Relaxed structures from a DFT study of InGaZnO4 (R3m) with Sb on 4% of the Zn sites (4.9×10²⁰ cm⁻³); crystal with Ga and Zn in separate layers, periodic array of neutral dopants, at the undoped r2SCAN lattice

They can include metastable forms, forms that only their symmetry keeps from distorting, and reference structures, such as a clean host or a free molecule. Many lattices were held, and may come from another functional.

A doped cell (25 Ga, 25 In, 100 O, 1 Sb and 24 Zn atoms), relaxed in r2SCAN on the undoped crystal's lattice:
175
Lattice="0 -9.557 -8.5883 8.2766 -4.7785 8.5883 -8.2766 -4.7785 8.5883" pbc="T T T"
Ga -1.658 -10.507 -6.086
Ga 1.658 -10.507 -6.086
O 0 -9.544 -6.063
Ga 0 -7.629 -6.073
O -1.677 -10.496 -4.141
O 1.677 -10.496 -4.141
O 0 -7.602 -4.118
In -1.677 -12.426 -3.144
In 1.677 -12.426 -3.144
In 0 -9.504 -3.141
In -4.97 -12.428 -3.048
In 4.97 -12.428 -3.048
In -3.31 -9.55 -3.037
In 3.31 -9.55 -3.037
In -1.656 -6.673 -3.026
In 1.656 -6.673 -3.026
In 0 -3.811 -3.042
O 0 -11.396 -2.122
O -3.293 -11.474 -2.003
O 3.293 -11.474 -2.003
O -1.639 -8.605 -1.985
O 1.639 -8.605 -1.985
O 0 -5.722 -1.976
Zn -3.45 -11.436 -0.056
Zn 3.45 -11.436 -0.056
Sb 0 -11.719 -0.022
Zn -1.685 -8.606 -0.029
Zn 1.685 -8.606 -0.029
Zn -3.304 -5.742 -0.01
Zn 0 -5.736 -0.014
Zn 3.304 -5.742 -0.01
O 0 -9.717 0.476
O -1.645 -6.717 0.543
O 1.645 -6.717 0.543
O 0 -3.824 0.545
O -1.917 -12.475 0.642
O 1.917 -12.475 0.642
O -5.018 -12.425 0.565
O 5.018 -12.425 0.565
O -3.323 -9.564 0.556
O 3.323 -9.564 0.556
O 0 -11.553 2.366
O -1.617 -8.641 2.445
O 1.617 -8.641 2.445
Ga -3.325 -15.306 2.53
Ga 0 -15.291 2.543
Ga 3.325 -15.306 2.53
O -1.664 -14.358 2.53
O 1.664 -14.358 2.53
O -4.962 -14.327 2.494
O 4.962 -14.327 2.494
Ga -4.993 -12.419 2.538
Ga 4.993 -12.419 2.538
O -6.631 -11.452 2.516
O 6.631 -11.452 2.516
Ga -3.316 -9.552 2.535
Ga 3.316 -9.552 2.535
Ga -6.621 -9.544 2.533
Ga 6.621 -9.544 2.533
O -4.961 -8.594 2.512
O 4.961 -8.594 2.512
Ga -4.961 -6.684 2.527
Ga -1.642 -6.709 2.52
Ga 1.642 -6.709 2.52
Ga 4.961 -6.684 2.527
O -3.292 -5.749 2.495
O 0 -5.742 2.491
O 3.292 -5.749 2.495
Ga -3.306 -3.836 2.507
Ga 0 -3.828 2.5
Ga 3.306 -3.836 2.507
O -1.654 -2.868 2.523
O 1.654 -2.868 2.523
Ga -1.741 -12.462 2.606
Ga 1.741 -12.462 2.606
O -3.355 -11.449 2.594
O 3.355 -11.449 2.594
Ga 0 -9.61 2.576
O -3.315 -15.291 4.483
O 0 -15.286 4.494
O 3.315 -15.291 4.483
O -4.983 -12.427 4.495
O -1.635 -12.413 4.507
O 1.635 -12.413 4.507
O 4.983 -12.427 4.495
O 0 -9.612 4.488
O -6.617 -9.544 4.484
O -3.292 -9.529 4.486
O 3.292 -9.529 4.486
O 6.617 -9.544 4.484
O -4.963 -6.679 4.478
O -1.647 -6.714 4.471
O 1.647 -6.714 4.471
O 4.963 -6.679 4.478
O -3.326 -3.843 4.46
O 0 -3.841 4.457
O 3.326 -3.843 4.46
In -3.321 -11.457 5.549
In 3.321 -11.457 5.549
In 0 -5.737 5.547
In 0 -17.203 5.554
In -1.658 -14.344 5.568
In 1.658 -14.344 5.568
In 0 -11.477 5.642
In -4.965 -8.589 5.551
In -1.654 -8.604 5.577
In 1.654 -8.604 5.577
In 4.965 -8.589 5.551
In -6.621 -5.727 5.55
In -3.309 -5.738 5.55
In 3.309 -5.738 5.55
In 6.621 -5.727 5.55
O -1.661 -16.251 6.612
O 1.661 -16.251 6.612
O -3.311 -13.374 6.61
O 0 -13.396 6.632
O 3.311 -13.374 6.61
O -4.964 -10.501 6.611
O -1.667 -10.51 6.628
O 1.667 -10.51 6.628
O 4.964 -10.501 6.611
O -6.621 -7.636 6.605
O -3.309 -7.635 6.615
O 0 -7.644 6.615
O 3.309 -7.635 6.615
O 6.621 -7.636 6.605
O -4.96 -4.772 6.61
O -1.65 -4.751 6.596
O 1.65 -4.751 6.596
O 4.96 -4.772 6.61
Zn -1.63 -16.232 8.576
Zn 1.63 -16.232 8.576
Zn -3.298 -13.365 8.58
Zn 0 -13.374 8.601
Zn 3.298 -13.365 8.58
Zn -1.661 -10.506 8.598
Zn 1.661 -10.506 8.598
Zn -3.321 -7.661 8.58
Zn 3.321 -7.661 8.58
Zn -6.624 -7.645 8.565
Zn 0 -7.637 8.591
Zn 6.624 -7.645 8.565
Zn -4.972 -4.776 8.578
Zn -1.698 -4.835 8.565
Zn 1.698 -4.835 8.565
Zn 4.972 -4.776 8.578
O 0 -17.206 9.14
O -1.657 -14.329 9.147
O 1.657 -14.329 9.147
O -3.316 -11.464 9.144
O 0 -11.46 9.14
O 3.316 -11.464 9.144
O -4.98 -8.61 9.135
O -1.655 -8.591 9.141
O 1.655 -8.591 9.141
O 4.98 -8.61 9.135
O -3.331 -5.756 9.143
O 3.331 -5.756 9.143
O -6.628 -5.738 9.136
O 0 -5.704 9.143
O 6.628 -5.738 9.136
O 0 -13.37 11.096
Ga 0 -11.458 11.116
O -1.66 -10.507 11.089
O 1.66 -10.507 11.089
Ga -1.656 -8.597 11.113
Ga 1.656 -8.597 11.113
O -3.319 -7.655 11.094
O 3.319 -7.655 11.094
O 0 -7.638 11.087
O 0 -11.457 13.065
O -1.652 -8.596 13.064
O 1.652 -8.596 13.064
O 0 -9.552 15.196
Zn 0 -9.554 17.157
